DFT results

MgPd3Y2 (P4/mmm) | OFR2 | E_form: -0.78 eV per atom
Al5Mn2Re (Amm2) | GGA-PBEsol | ρ: 6.487 g/cm^3 | avg. NN distance rNN: 2.633 Å | a: 5.380 Å | cell parameter along the b axis: 5.383 Å | unit cell dimension c: 15.24 Å | mean Re-site bond distance (CN = 12): 2.694 Å
F6TiY (Fm-3m), +0.5% (110) biaxial strain | GGA-PBEsol | mean density of states in a window of roughly ±0.2 eV centred on EF: 0.880 states/eV per atom | spin polarization ratio near the Fermi energy: 100 % | maximum site-projected spin moment: 0.687 Bohr magnetons | strain energy per atom: 0.395 meV per atom | average in-plane stress (tensile positive): 0.686 GPa
Bi2Eu3 (R-3c) | MACE-MPA-0 (machine-learned potential) (remark: doubtful: it relaxed to a cell whose proportions differ from the given one's by over 8%) | Hill shear modulus: 5.30 GPa | Hill-averaged Young's modulus: 14.94 GPa | elastic tensor component C11: 31.45 GPa | elastic tensor component C12: 27.27 GPa | elastic tensor component C13: 23.56 GPa | elastic tensor component C33: 38.30 GPa
AuGaS2 (P42/m) | GGA-PBEsol | cell volume per atom: 27.8 Å³/atom
Ce2Cl2Ge (P-3m1) | HSE06+D3(BJ) (remark: doubtful) | computed Eg: 0.49 eV
TaNb3Pt8 (Immm) | r2SCAN meta-GGA | E_form: -0.76 eV per atom
Ni2CoCuIn2 (P3m1), on the lattice of Ni2AgCuIn2 | GGA-PBEsol | mean density of states in a window of roughly ±0.2 eV centred on EF: 0.753 states/eV per atom | spin polarization ratio near the Fermi energy: -21.01 % | maximum site-projected spin moment: 0.914 Bohr magnetons
B2FePd (Imma), nonmagnetic calculation | DFT-LDA (remark: doubtful: it includes the strain energy of another functional's geometry) | total energy with respect to the ferromagnetically initialised solution: 9.65 meV per Fe atom
C5H10N2Te2 (C2/c), at 6 gigapascals | r2SCAN+D4 | orientationally averaged effective hole mass (harmonic average): 0.716 m_0
CeFeGe2 (Cmcm) | GGA-PBEsol | cell volume per atom: 17.8 Å³/atom
As2GeZn (Ama2) | HSE06 hybrid DFT (remark: doubtful: it includes the strain energy of another functional's geometry) | energy per atom referenced to the I-42d atomic arrangement: 44.01 meV per atom
Cu2HgSiSeS2Te (Cm) | r2SCAN meta-GGA | Hill shear modulus: 24.38 GPa | Hill-averaged Young's modulus: 64.87 GPa | Poisson's ratio from the Hill-averaged bulk and shear moduli: 0.331 | polycrystalline longitudinal sound velocity: 4.053 km/s | transverse wave speed cT in a polycrystalline solid: 2.039 km/s
HfRhGa (P-62m) | GGA-PBEsol (remark: doubtful) | mean density of states in a window of roughly ±0.2 eV centred on EF: 0.607 states/eV per atom
CeCu2Ge2La (P-6m2) | MACE-MPA-0 (machine-learned potential) | minimum optical phonon frequency ω_min at the Γ point (imaginary modes negative): 45.16 cm-1
F6MgSrZn (P312) | HSE06+BSE | EB of the lowest-lying direct exciton: 2.136 eV | lowest bright exciton energy: 6.556 eV | 589 nm refractive index with excitonic contributions included: 1.483
Cl4CrLi2 (C2/m) | PBEsol+DMFT | largest paramagnetic-state d-shell local moment at long times: 3.950 Bohr magnetons | largest instantaneous d-electron local moment: 4.001 Bohr magnetons
Pd2PtNi9 (P4/mmm) | EAM (force field) | elastic tensor component C44: 96.66 GPa | Poisson's ratio from the Hill-averaged bulk and shear moduli: 0.335 | polycrystalline longitudinal sound velocity: 4.931 km/s | transverse wave speed cT in a polycrystalline solid: 2.455 km/s | Debye temperature (elastic): 360.2 K
BaLaTi2N5 (P4/mmm) | r2SCAN meta-GGA | B0: 157 GPa
CHgN2 (P21/c), at 2 gigapascals | rev-vdW-DF2 | orientationally averaged effective hole mass (harmonic average): 0.996 m_0
HfZr2Pt4Bi4 (I-42m) | GLLB-SC | computed Eg: 0.34 eV
AuPd5 (P4/mmm) | EAM (force field) (remark: without LO-TO splitting) | maximum zone-center phonon frequency (no LO-TO splitting): 204 cm-1
AgBi2LaLi2 (P-3m1) | GGA-PBEsol | minimum optical phonon frequency ω_min at the Γ point (imaginary modes negative): 39.39 cm-1
Al3CuLiNiZr3 (P-62c), at 12 gigapascals | optB88-vdW | mean density of states in a window of roughly ±0.4 eV centred on EF: 0.619 states/eV per atom
CsH2I4K (I422) | HSE06 hybrid DFT | E_form: -0.89 eV per atom
AsCoPd (P4/nmm) | r2SCAN meta-GGA | computed Eg: 0.00 eV
Br5Ca4Sb (C2/m), uniaxial strain ∥ [010]: +3% | HISS (remark: doubtful) | orientationally averaged effective hole mass (harmonic average): 0.634 m_0
AlO6Sc3 (R3) | AM05 | computed Eg: 4.35 eV
AgRhSi2 (P21/m) | r2SCAN-L | computed Eg: 0.00 eV
Cl6GaY (Fm-3m) | HSE06 hybrid DFT | ρ: 2.487 g/cm^3 | avg. NN distance rNN: 2.396 Å | a: 9.973 Å | mean Cl-site bond distance (CN = 2): 2.493 Å
Mn3Sn2 (Pnma), shear strain of +5.4% between the [100] and [010] directions | HSE06 hybrid DFT | mean density of states in a window of roughly ±0.4 eV centred on EF: 0.347 states/eV per atom | spin polarization ratio near the Fermi energy: -9.95 % | maximum site-projected spin moment: 4.370 Bohr magnetons; vs expt.: unstrained Mn3Sn2 (Pnma): ordered moment 2.3 μB (powder, for Mn, neutron diffraction at low temperature)
ordered Sn0.5Ge1.5O3 (R3) | optPBE-vdW | computed Eg: 3.04 eV